Formula & Space group & System & Functional & Remark & Result & measured \\
\hline
SrTiPt$_{2}$Al intermetallic & I$\bar{4}$m2 & - & PET-MAD-S 1.6 (machine-learned potential) & - & E$_{form}$ -1.00 eV per atom & - \\
NaBiSn$_{2}$O$_{6}$ (sodium bismuth tin oxide) & R3 & - & r2SCAN & - & hole effective mass (harmonic mean over directions) 1.756 mₑ & - \\
MgGa$_{2}$GeN$_{4}$ & Pmm2 & - & r2SCAN & - & E$_{form}$ -0.61 eV per atom & - \\
MgAs$_{2}$O$_{6}$ & P$\bar{3}$1m & - & MS-PBEl & - & E$_{form}$ -1.58 eV per atom & - \\
MnPt3Ga2 & P-3m1 & - & LDA & not the ground state & V/N 14.2 A^3/atom & - \\
ThNBr & P4/nmm & -0.5% biaxial strain in the (001) plane & LDA & doubtful: it relaxed to a cell whose proportions differ from the given one's by over 8% & lowest optical phonon frequency at Γ (imaginary shown as negative) 85.96 cm^-1 & - \\
wurtzite BP & P6$_{3}$mc & - & PET-OMAD-S+D3(BJ) (machine-learned potential) & - & mean phonon thermal conductivity κ$_{ph}$ at a temperature of 300 K 483.9 W/m-K; phonon thermal conductivity κ$_{ph}$ in the plane normal to c at room temperature 521.9 W/m-K; lattice thermal conductivity in the c direction at room temperature 407.8 W/m-K; lattice thermal conductivity (κ$_{xx}$ + κ$_{yy}$ + κ$_{zz}$)/3 at room temperature with one isotope per element 530.3 W/m-K & BP (F-43m): thermal conductivity = 490 W/(m K), thermal conductivity = 490 W/(m K) (295 K, time-domain thermoreflectance); BP (zincblende, F-43m): thermal conductivity = 4.6 W/(cm K) \\
Rb2ClBr & P4/mmm & - & HSE06+BSE & - & lowest direct exciton binding energy 0.987 eV; E$_{X}$ (lowest bright state) 4.699 eV; index of refraction at 589 nm (excitons included) 1.731 & - \\